{"formula": "LiAuTe2", "sg": "P3m1", "xc": "r²SCAN", "volume [A^3/atom]": 29.0}
{"formula": "1T-Li2NiO2", "xc": "r²SCAN", "volume [A^3/atom]": 8.3, "observed": "Li2NiO2 (Immm): volume = 9.39 Å³/atom (diffraction)"}
{"formula": "ordered Cd0.6Hg0.4Se", "sg": "I-4m2", "case": "uniaxial [100] strain of +1%", "xc": "GGA-PBEsol", "volume [A^3/atom]": 28.5}
{"formula": "PtSbTe", "sg": "Pmn21", "xc": "HSE", "volume [A^3/atom]": 24.7}
{"formula": "AlB2-type vanadium diboride", "case": "uniaxial [0001] strain of +1.5%", "xc": "GGA-PBEsol", "volume [A^3/atom]": 7.8, "observed": "unstrained VB2 (P6/mmm): volume = 7.82 Å³/atom (diffraction)"}
{"formula": "TiPt2Se6", "sg": "P-3m1", "case": "under 8 GPa", "xc": "rVV10", "volume [A^3/atom]": 19.9}
{"formula": "MgTi5", "sg": "P-6m2", "xc": "r2SCAN+SOC", "volume [A^3/atom]": 18.0}
{"formula": "Zr2MoAu", "sg": "Fm-3m", "case": "under biaxial strain of +2% in the (001) plane", "xc": "MS-PBEl", "volume [A^3/atom]": 19.3}
{"formula": "InGa3PSb3", "sg": "Pmm2", "xc": "r²SCAN", "volume [A^3/atom]": 28.0}
{"formula": "BaMoSbO6", "sg": "P312", "xc": "GGA-PBEsol", "volume [A^3/atom]": 15.5}
{"formula": "Ti2MoPd", "sg": "Fm-3m", "xc": "OFR2", "volume [A^3/atom]": 15.2}
{"formula": "Cs2SrZn2S4", "sg": "C2/m", "xc": "r²SCAN", "volume [A^3/atom]": 28.2}
{"formula": "HfSnSe2Te2", "sg": "C2/m", "case": "under biaxial strain of +2% in the (100) plane", "xc": "r2SCAN+D3(BJ)", "volume [A^3/atom]": 29.8}
{"formula": "LaZr2Ni", "sg": "P4/mmm", "xc": "GGA-PBEsol", "volume [A^3/atom]": 21.0}
{"formula": "Sr2RhAg", "sg": "P4/mmm", "xc": "HISS", "volume [A^3/atom]": 26.8}
{"formula": "Ti2ZnGe3", "sg": "Amm2", "case": "under biaxial strain of -1% in the (100) plane", "xc": "HSE", "volume [A^3/atom]": 15.4}
{"formula": "InGaBi2", "sg": "P3m1", "xc": "mBEEF", "volume [A^3/atom]": 35.0}
{"formula": "Au2Al2SeS3", "sg": "Pm", "xc": "r2SCAN+D3(BJ)", "volume [A^3/atom]": 22.9}
{"formula": "zinc silicon phosphide", "sg": "Cm", "xc": "HSE", "volume [A^3/atom]": 19.2}
{"formula": "VSb4", "sg": "C2/c", "xc": "PET-OMat-S (machine-learned potential)", "volume [A^3/atom]": 27.3}
{"formula": "ordered Ta4Al0.5Ga0.5Ge", "sg": "P422", "case": "under biaxial strain of -2.4% in the (001) plane", "xc": "r2SCAN+SOC", "volume [A^3/atom]": 16.3}
{"formula": "Ti3Sn", "sg": "Pm-3m", "xc": "PET-OMat-S (machine-learned potential)", "volume [A^3/atom]": 18.0}
{"formula": "B3NP2", "sg": "Imm2", "case": "-3% uniaxial strain along [010]", "xc": "DFT-LDA", "volume [A^3/atom]": 9.2}
{"formula": "ordered Cd0.5Hg0.5S", "sg": "Pmc21", "xc": "GGA-PBEsol", "volume [A^3/atom]": 25.0}
{"formula": "Ti3PtZn2", "sg": "P4mm", "xc": "PET-OMat-S (machine-learned potential)", "volume [A^3/atom]": 15.9}
{"formula": "Ga4Al4TeSe7", "sg": "P3m1", "xc": "r2SCAN+D3(BJ)", "volume [A^3/atom]": 25.4}
{"formula": "TaIrSi2", "sg": "Pmc21", "xc": "r²SCAN", "volume [A^3/atom]": 14.5}
{"formula": "CuAu-ordered Ga0.5Al0.5N", "xc": "HSE", "volume [A^3/atom]": 10.9}
{"formula": "LaCo2Ag", "sg": "P4/mmm", "xc": "DFT-LDA", "volume [A^3/atom]": 15.6}
{"formula": "YAgNiB2C", "sg": "I-4m2", "xc": "LAK", "volume [A^3/atom]": 12.7}
{"formula": "Li5PS", "sg": "P4/mmm", "xc": "rSCAN", "volume [A^3/atom]": 14.2}
{"formula": "Ru2Ni", "sg": "P-3m1", "case": "under biaxial strain of +1.6% in the (0001) plane", "xc": "GGA-PBEsol", "volume [A^3/atom]": 12.9}